Zr<sub>3</sub>Cu<sub>4</sub>Ga<sub>2</sub> [P-62m]
functional: GGA-PBEsol
ΔH<sub>f</sub>: -0.39 eV per atom

CoPd<sub>3</sub>Ge<sub>2</sub>Si<sub>2</sub> [Pm]
functional: PET-OMat-S (machine-learned potential)
lowest optical phonon frequency at Γ (imaginary shown as negative): 93.41 cm⁻¹

Sc<sub>2</sub>Ga<sub>3</sub>Al<sub>3</sub>N<sub>8</sub> [Pm]
functional: GGA-PBE
remark: doubtful: it includes the strain energy of another functional's geometry
ΔH<sub>f</sub>: -1.06 eV per atom

ZnCoF<sub>4</sub> [Cmmm]
functional: GGA-PBEsol
net spin moment: 0.50 μ_B/atom

MnBi<sub>2</sub>Te<sub>4</sub> [R-3m], -3% uniaxial strain along [11-20]
functional: PBE+D3(BJ)
largest atomic spin magnetic moment: 4.153 μ_B
energy relative to the unstrained structure: 4.629 meV/atom
uniaxial stress σ (positive in tension): -1.614 GPa
experimental value: unstrained MnBi2Te4 (R-3m): ordered moment 4.04 μB (for Mn, 10 K, neutron powder diffraction)

Sn [Ia-3]
functional: GFN1-xTB (tight binding)
volume: 30.0 Å^3/atom
experimental value: Sn (I41/amd): volume 27.05 Å³/atom (diffraction)

double perovskite Cs<sub>2</sub>AgInF<sub>6</sub>, +1.5% uniaxial strain along [001]
functional: r²SCAN
crystal density: 5.358 g/cm^3
average distance from each atom to its closest neighbor: 2.345 Å
shortest Ag–neighbor distance in the first coordination shell: 2.416 Å
first-shell Ag bond distance (max.): 2.501 Å
strain averaged over the two transverse directions: -0.474 %

HfZrO4 [I41/a]
functional: LAK
remark: doubtful: it includes the strain energy of another functional's geometry
ΔH<sub>f</sub>: -3.84 eV per atom

trigonal Te [P3221], +1.2% uniaxial strain along [0001]
functional: GGA-PBE
lowest optical phonon frequency at Γ (imaginary shown as negative): 80.08 cm⁻¹

HgS [P63mc]
functional: r²SCAN
volume: 26.1 Å^3/atom
experimental value: HgS (F-43m): volume 25.05 Å³/atom (diffraction)

rutile VO2 [P42/mnm]
functional: r²SCAN
remark: doubtful
volume: 9.6 Å^3/atom
experimental value: volume 9.77 Å³/atom (diffraction)

Cd<sub>6</sub>ZnS<sub>7</sub> [I-4m2], -3% biaxial strain in the (110) plane
functional: Stillinger-Weber (force field)
energy relative to the unstrained structure: 17.27 meV/atom
average in-plane normal stress (+ tensile, − compressive): -4.047 GPa

HfSiC2 [P3m1]
functional: LDA
conduction-band effective mass: 0.60 m₀

SnSiGe<sub>2</sub> [P-4m2], +3.6% uniaxial strain along [001]
functional: r²SCAN
volume: 25.2 Å^3/atom

PbHgS2 [P3m1]
functional: rev-vdW-DF2
conduction-band effective mass: 0.19 m₀

Hf<sub>2</sub>SnGeO<sub>8</sub> [Immm], -2.4% uniaxial strain along [100]
functional: GGA-PBEsol
static ε<sub>r</sub>: 18.5